Simulation summary

When the (1 0 0) surface plane of Fe-Co-Zn compound FeCo₅Zn₂ (space group I4/mmm) (slab thickness = 3.9 Å) is calculated with DFT-HSE06 (remark: doubtful: the cells may be in different spin or electronic states, so their differences needn't come from the stated change), the total magnetic moment per atom is 1.53 μB per atom.
We ran DFT (LDA) on a slab cut parallel to the (001) plane of chromium zirconium sulfide Cr₂ZrS₄ (about 11 Å thick, orientation given in the ordered crystal's axes, with selenium in place of the outermost sulfur) and found that its electron work function is 4.88 eV.
We ran SCAN on the Ir-Rh-Al compound IrRh₂Al₄ (space group Cmmm) and found that its density of states within about 0.4 eV of the Fermi energy is 0.352 states/eV per atom.
When the cobalt silicide Co₅Si (space group P4/mmm) is calculated with PET-OMat-S (machine-learned potential), the softest optical mode frequency at q = 0 (negative if unstable) is 126.8 cm-1.
When neutral interstitial La in lanthanum titanium oxide LaTiO₃ (space group P-1) (30-atom cell, μi = μi(pure element)) is calculated with r2SCAN+SOC (remark: doubtful: it includes the strain energy of another functional's geometry), the E_form is 1.02 eV.
When Cs₂SbOF₅ (space group I4mm) is calculated with DFT-PBEsol, the E_form is -2.46 eV per atom.
When neutral antisite Sc on the Sn sublattice in Sc-Pt-Sn compound Sc₃Pt₂Sn₃ (space group P31m) (24-atom host supercell) is calculated with DFT-PBEsol, the density of states within about 0.4 eV of the Fermi energy is 0.512 states/eV per atom.
We ran DFT-HSE06 on the yttrium lutetium tungsten nitride Y₃LuW₄N₁₂ (space group C2) and found that its density is 7.391 g/cm3, its mean nearest-neighbor separation is 1.914 angstrom, its a-axis length is 11.01 angstrom, its b-axis lattice constant is 9.505 angstrom, its c is 6.216 angstrom and its β (conventional cell) is 111.7 deg.
When the (1 1 0) surface plane of V-Mo-Pd compound V₃Mo₂Pd (space group P4/mmm) (slab thickness = 8.7 Å) is calculated with SOGGA, the density of states within about 0.2 eV of the Fermi energy is 1.063 states/eV per atom.
When the (1 1 0) surface plane of Co-Ni-Al compound CoNi₄Al₅ (space group C2/m) (slab thickness = 7.6 Å) is calculated with SCAN+rVV10 (remark: doubtful: it includes the strain energy of another functional's geometry), the γ_surf is 2.43 J/m².
We ran MS1 on the (1 1 0) surface plane of Sr-Ca-Au compound SrCa₂Au₃ (space group P4/mmm) (slab thickness = 12.9 Å) and found that its density of states within about 0.2 eV of the Fermi energy is 0.701 states/eV per atom.
We ran DFT-HSE06 on ScCoZn (space group P31m) and found that its density of states within about 0.4 eV of the Fermi energy is 0.533 states/eV per atom.
We ran DFT-r2SCAN on the Nb-Cu-Pb compound Nb₁₂Cu₃Pb (space group Fm-3) and found that its density is 9.088 g/cm3, its mean nearest-neighbor separation is 2.629 angstrom, its a-axis length is 10.34 angstrom, its Cu–neighbour distance averaged over the 12 closest atoms is 2.860 angstrom and its Pb–neighbour distance averaged over the 12 closest atoms is 2.985 angstrom.
We ran DFT-r2SCAN on the Ru-Co-Ir compound Ru₄Co₅Ir₃ (space group C2) (remark: doubtful: a missing or small moment may come from starting with too little spin, or none) and found that its E_form is 0.18 eV per atom.
When substitutional Ge on the Ga site (site 1 of 4) in Ga₄Al₃As₆Sb (space group R3m) (substituted fraction x = 1/12) is calculated with optPBE-vdW (remark: doubtful), the cell spin magnetic moment is 0.320 μ_B and the highest spin magnetic moment among all atomic sites is 0.042 μ_B.
We ran rVV10 on substitutional Cr on the Cu site in CuSiO₃ (space group Pmma) (substituted fraction x = 1/6) (remark: not the ground state) and found that its cell spin magnetic moment is 7 μ_B and its highest spin magnetic moment among all atomic sites is 2.460 μ_B.
We ran PET-MAD-S 1.6 (machine-learned potential) on a neutral S vacancy (site 2 of 5) in TaW₃S₅Se₃ (space group Pm) (24-atom cell, μi = μi(pure element)) (remark: doubtful: it includes the strain energy of another functional's geometry) and found that its E_form is 3.73 eV.
We ran rVV10 on YHBrI (space group P-3m1) and found that its cell volume per atom is 24.6 A^3/atom.
We ran DFT-HSE06 on BaNiZnGe2 (space group F222) and found that its theoretical band gap is 0.00 eV.
When LiAl₃In₂S₄Se₄ (space group P-4) is calculated with SCAN+rVV10 (remark: doubtful: it includes the strain energy of another functional's geometry), the formation energy referenced to the P-42m phases of LiIn₅S₄Se₄ and LiAl₅S₄Se₄ is 3.689 meV/atom.
We ran HISS on ZrTa₂SiC₄ (space group P3m1) and found that its density of states within about 0.4 eV of the Fermi energy is 0.350 states/eV per atom.
When a neutral Se vacancy (site 7 of 7) in HfSn4S3Se7 (space group P3m1) (45-atom cell, from the pure elements) is calculated with PET-OMat-S+D3(BJ) (machine-learned potential), the E_form is 1.33 eV.
As measured, Bi2Se2Te (alloy, R-3m) has a band gap of 0.25 eV (ARPES at 10-80 K). When Bi₂Se₂Te (space group Immm) is calculated with HISS+SOC, the theoretical band gap is 0.48 eV.
When a neutral Sn vacancy in SnGe5 (space group Pmm2) (24-atom cell, Sn-rich) is calculated with DFT-r2SCAN, the E_form is 2.66 eV.